Computed values

crystal & space group & case & functional & remark & result & experiment \\
\hline
In2FeF4 & I4/mmm & - & r2SCAN & - & volumetric mass density 5.130 g/cm^3; ⟨d$_{NN}$⟩ 2.277 Å; cell parameter a 4.048 Å; c-axis length 14.28 Å; mean distance between the iron site and the 6 closest atoms 2.047 Å & - \\
zinc-blende cadmium telluride & No. 216 & uniaxial [001] strain of +1% & PBE & - & V/N 36.5 Å³ per atom & unstrained CdTe (F-43m): volume = 34.01 Å³/atom (diffraction) \\
zinc-blende GaN & F-43m & - & GFN1-xTB (tight binding) & - & bulk modulus B$_{0}$ 97 GPa & GaN (hexagonal, P63mc): bulk modulus = 194 GPa (Voigt average of measured single-crystal stiffnesses) \\
InAlPSb & No. 25 & +2.4% [001] uniaxial strain, lateral dimensions fixed & PET-OMat-S (machine-learned potential) & without LO-TO splitting & top zone-centre optical mode 339 1/cm & - \\